Simulation summary

DFT-LDA predicts that a (001)-oriented γ-manganese dioxide surface [C2/m] (19.6 Å film) (remark: not the ground state) has a net magnetic moment of 1.00 μB/atom.

r²SCAN predicts that a (110)-oriented Ir5ZnAl4 surface [P4/mmm] (8.4 Å film) has a mean distance to the nearest neighbour of 2.535 Å, a distance between the film's outermost nuclei of 6.625 Å and a shortest distance between two atoms of 2.488 Å.

HSE predicts that germanium incorporated on the sulfur sublattice (GeS) in ε-indium(III) sulfide (1 in 18) has a calculated widest gap near the Fermi level of 0.201 eV. As measured, undoped In2S3 (I41/amd) has a band gap of 2.12 eV (powder, optical characterisation).

r²SCAN+rVV10 predicts that a neutral oxygen vacancy (VO) (site 4 of 4) in Mn3TeO8 [P2] (24-atom cell, from the pure elements) (remark: doubtful: it includes the strain energy of another functional's geometry) has a formation energy of 3.15 eV.

r²SCAN predicts that scandium incorporated on the hafnium sublattice (ScHf) in YHfGe [P4/nmm] (1 in 8) has a substitution energy of -0.15 eV.

HSE predicts that Au3Ag3Al2 [P-62m] has a density of states within about 0.4 eV of the Fermi level of 0.184 states/eV per atom.

HSE predicts that InGa3Al4Sb7As [P1] has a mean distance from Sb to its 4 nearest neighbours of 2.678 Å.

HSE12 predicts that a (10-10)-oriented Ca3Mg3In2Ga surface [P-62m] (13.7 Å film) (remark: doubtful) has a density of states within about 0.2 eV of the Fermi level of 0.399 states/eV per atom.

mBEEF predicts that a (0001) thin film of Mn3Fe (about 12 Å thick ({0001} on the underlying hexagonal axes)) has a work function of 4.94 eV.

HSE predicts that a (100)-oriented BaRuZnP surface [P4/nmm] (7.9 Å film) has a work function of 2.84 eV.

PET-OMat-S (machine-learned potential) predicts that tellurium incorporated on the selenium sublattice (TeSe) (6-fold site) in Nb3Se4 [P63/m] (1 in 24) has a substitution energy of 1.07 eV.

r²SCAN gives the (0001) surface of Ru3Co [P63/mmc] (8.3 Å film) a work function of 5.12 eV.

GGA-PBEsol predicts that Ba2Y2LiCuSe6 [Pm] has a calculated band gap of 0.85 eV.

GGA-PBEsol predicts that the (11-20) surface of KCuSe [P63/mmc] (6.2 Å film) has an ionization energy of 4.21 eV.

BEEF-vdW predicts that Mg2Cd3Se2Te3 [Cm] has a mean electron effective mass of 0.12 m_e.

GGA-PBEsol gives a (11-20)-oriented La6RhCo2 surface [P-31m] (13.9 Å film) a surface energy of 0.94 J/m2.

PET-OMat-S (machine-learned potential) gives Au7Ag6 [R-3m] an elastic constant C11 of 130.0 GPa, an elastic constant C12 of 98.22 GPa, an elastic constant C13 of 76.68 GPa, an elastic constant C33 of 153.2 GPa and an elastic constant C44 of -3.69 GPa.

HISS+SOC gives a (110)-oriented NaBaHgBi surface [F-43m] (14.1 Å film) a calculated band gap of 0.39 eV.

HSE gives the (100) surface of SrCaMgAsSb [Cmc21] (6.7 Å film) a surface energy of 0.86 J/m2.

r²SCAN+rVV10 gives Cu substituting for Ag in AgAlS2 [R-3m] (25% Cu) a calculated widest gap near the Fermi level of 1.954 eV and a calculated gap between filled and empty levels of 1.954 eV. Measurements on undoped AgAlS2 (I-42d) find a band gap of 3.13 eV (single crystal, room-temperature gap).

PET-OMat-S (machine-learned potential) predicts that Ca4Zn4AsP3H4 [Cm] has a transverse speed of sound in a polycrystal of 3.433 km/s and an elastic Debye temperature of 437.1 K.

r²SCAN gives Rh5Sn [C2/m] a lattice constant a of 8.667 Å, a lattice constant b of 3.907 Å, a lattice constant c of 5.488 Å, a density of 11.91 g/cm³, a mean distance to the nearest neighbour of 2.680 Å and a β of the conventional cell of 108.2 °.

r²SCAN+SOC gives indium incorporated on the tin sublattice (InSn) (site 1 of 2) in LaRh4Sn6 [I-42m] (1 in 18) a density of states within about 0.4 eV of the Fermi level of 0.368 states/eV per atom.

GGA-PBEsol predicts that Hf5ZrCo2 [Cm] has a formation energy of -0.23 eV/atom.

r²SCAN predicts that a two-dimensional structure of CaBi2S4 has an electron affinity of 4.78 eV.

HSE gives La3Al4 [Immm] a transverse speed of sound in a polycrystal of 2.709 km/s and an elastic Debye temperature of 294.1 K.

B3PW91 gives Po6Bi4As2Se3 [C2/m] a calculated band gap of 0.24 eV.

SevenNet-l3i5 (machine-learned potential) predicts that Sr3Ga2O6 [I4/mmm] has a shear modulus (Hill average) of 50.39 GPa, a Young's modulus (Hill average) of 131.1 GPa, an elastic constant C11 of 154.2 GPa, an elastic constant C12 of 118.2 GPa, an elastic constant C13 of 60.88 GPa and an elastic constant C33 of 196.9 GPa.

GGA-PBEsol gives the (110) surface of Hf3TaMn4 [P4/mmm] (8.7 Å film) a net magnetic moment of 0.59 μB/atom.

HSE predicts that AuIn6Bi2 [P2/m] has a calculated band gap of 0.00 eV.

GGA-PBEsol predicts that Hf2Ir2Co2InGa [P-4m2] has a density of states within about 0.4 eV of the Fermi level of 0.472 states/eV per atom, a spin polarisation near the Fermi level of 23.10 % and a largest spin moment on one atom of 0.945 μB.

HSEsol+SOC gives Zr2NiCu [P21/m] a density of states within about 0.2 eV of the Fermi level of 0.479 states/eV per atom.